Q: What does hybrid DFT (HSE06) give for Hg2ScIn3Sn2S12 (space group Imm2)?
A: The calculated energy band gap is 1.89 eV.

Q: What does DFT (r2SCAN) give for In14WN16 (space group Pmn21)?
A: The net spin moment is 0.00 Bohr magnetons per atom.

Task: estimate the DFT (r2SCAN) result for Ag2Te3O8 (space group P212121).
Answer: formation energy from the elements -0.82 eV atom⁻¹

Q: What does DFT (r2SCAN) give for the (0001) face of RbAc6P5Te2 (space group P63/mmc) (remark: may be polar)?
A: The surface formation energy is 0.87 J m⁻².

Task: estimate the r2SCAN+rVV10 result for Pb2WMoO8 (space group I-4).
Answer: net spin moment 0.00 Bohr magnetons per atom

Task: estimate the hybrid DFT (HSE06) result for La2TeO6 (space group P212121).
Answer: calculated Eg (direct) 5.09 eV
Experimentally, it has a band gap of 4.3 eV (powder, diffuse reflectance).

Q: What does DFT (r2SCAN) give for Cr2AuB2 (space group I-4m2)?
A: The bulk modulus is 198 GPa.

Task: estimate the DFT (r2SCAN) result for Mo5P6 (space group P-62m).
Answer: G 107 GPa and tensile modulus 268 GPa